Calculated properties

[SevenNet-0 (machine-learned potential)] Ge2BiSb3Te8 in Cm (remark: doubtful: it includes the strain energy of another functional's geometry): ΔE_f = -0.16 eV atom⁻¹
[r2SCAN+rVV10] ordered Sn₀.₅Ge₀.₅Sb₂Te₄ in Cm (remark: doubtful: it includes the strain energy of another functional's geometry): ΔE_f = -0.11 eV atom⁻¹
[GGA-PBEsol] CaPd₂P₂ in I4/mmm: ΔE_f = -0.92 eV atom⁻¹
[PBE+D3(BJ)] Bi₂InSb₃Te₉ in Cm: ΔE_f = -0.18 eV atom⁻¹
[rSCAN] rock-salt SnTe in Fm-3m (remark: doubtful: it includes the strain energy of another functional's geometry): ΔE_f = -0.25 eV atom⁻¹; vs experimental value: formation enthalpy = -60.6 kJ/mol, or -0.314 eV per atom (give or take 0.043, at 298 K, by mass spectrometry of the vapour)
[r²SCAN] Ti₂TaPd₃Ge₃ in Amm2 (remark: doubtful: it includes the strain energy of another functional's geometry): ΔE_f = -0.59 eV atom⁻¹
[DFT-LDA] SbP₂ in P2₁/m: ΔE_f = 0.18 eV atom⁻¹
[r²SCAN] ordered Mg₀.₂₅Zn₀.₇₅O in Pm: ΔE_f = -1.98 eV atom⁻¹